{"compound": "Li2CdSnS4", "space_group": "Pmn21", "system": "+3.6% biaxial strain in the (001) plane", "method": "PBE0@PBE", "calculated direct gap E_g,dir [eV]": 3.389, "experimental value": "unstrained Li2CdSnS4 (orthorhombic, Pmn21): band gap = 3.26 eV"}
{"compound": "beta-InSe", "space_group": "P63/mmc", "method": "HSE06@PBE", "calculated E_gap [eV]": 1.0, "experimental value": "band gap = 1.34 eV (single crystal, 17 K, optical absorption edge)"}
{"compound": "Y2NBr3", "space_group": "Ibam", "method": "DFT-r2SCAN", "electron effective mass m* [m₀]": 1.27}
{"compound": "ordered Hg₀.₂Cd₀.₈S", "space_group": "R3m, no. 160", "method": "Stillinger-Weber (force field)", "G_H [GPa]": 37.62, "VRH-averaged elastic modulus E [GPa]": 93.99, "c11 [GPa]": 115.0, "c12 [GPa]": 38.00, "c13 [GPa]": 34.14, "c33 [GPa]": 120.0}
{"compound": "SSeZr", "system": "nanosheet", "method": "GFN1-xTB (tight binding)", "hole effective mass (harmonic mean over directions) [m₀]": 0.484}
{"compound": "CNTi₂", "space_group": "R-3m, no. 166", "method": "r2SCAN+rVV10", "volume [A^3/atom]": 10}
{"compound": "GePd₂Pt₂Si₃", "space_group": "Pm, no. 6", "system": "at 10 GPa", "method": "DFT-PBEsol", "near-Fermi-level density of states (DOS, window half-width ≈ 0.2 eV) [states/eV per atom]": 0.230}
{"compound": "orthorhombic magnesium silicon nitride", "method": "DFT-PBEsol", "a-axis lattice constant [Å]": 5.277, "b lattice parameter [Å]": 6.470, "lattice constant c [Å]": 4.994, "mass density [g/cm^3]": 3.132, "avg. NN distance r_NN [Å]": 1.827, "shortest center-to-vertex distance in the N coordination polyhedron [Å]": 1.738, "experimental value": "a = 5.282, b = 6.459, c = 4.986 Å (293 K, powder XRD, on the paper's own axes), density = 3.12 g/cm³ (X-ray density, X-ray powder diffraction)"}
{"compound": "HfN₂Nb", "space_group": "P-6m2, no. 187", "method": "DFT (LDA)", "near-Fermi-level density of states (DOS, window half-width ≈ 0.2 eV) [states/eV per atom]": 0.333, "mean Fermi velocity ⟨v_F⟩ [10⁵ m/s]": 4.755}
{"compound": "NiAs-type chromium arsenide", "space_group": "P6₃/mmc, no. 194", "method": "DFT-PBE", "remark": "doubtful", "mean Fermi velocity ⟨v_F⟩ [10⁵ m/s]": 3.895}
{"compound": "Bi₂GeSnTe₅", "space_group": "R3m, no. 160", "system": "+1.2% biaxial strain in the (0001) plane", "method": "rev-vdW-DF2", "remark": "doubtful: the gap is so narrow that the bands may be crossed or inverted", "calculated E_gap [eV]": 0.0}
{"compound": "ordered HgSe₀.₅Te₀.₅", "space_group": "P3m1, no. 156", "method": "Stillinger-Weber (force field)", "volume [A^3/atom]": 31}
{"compound": "silicon dioxide (SiO₂)", "space_group": "P3₁21, no. 152", "method": "HSE06+D4", "calculated E_gap [eV]": 7.8, "experimental value": "band gap = 8.6 eV (XPS valence edge plus core-level electron energy loss onset)"}
{"compound": "ordered In₀.₆Ga₀.₄P", "space_group": "I-4m2, no. 119", "system": "-2.4% uniaxial strain along [100]", "method": "HSE03", "calculated direct gap E_g,dir [eV]": 1.308}
{"compound": "alpha-PbO2-type SnO2", "space_group": "Pbcn", "method": "RPBE", "calculated E_gap [eV]": 1.5, "experimental value": "SnO2 (Pbcn): band gap = 3.74 eV (film, optical transmission)"}
{"compound": "AlPO4", "space_group": "I-4", "system": "+2.4% uniaxial strain along [110], other dimensions held", "method": "MACE-MPA-0 (machine-learned potential)", "lowest zone-centre optic mode frequency (negative when imaginary) [1/cm]": 92.25}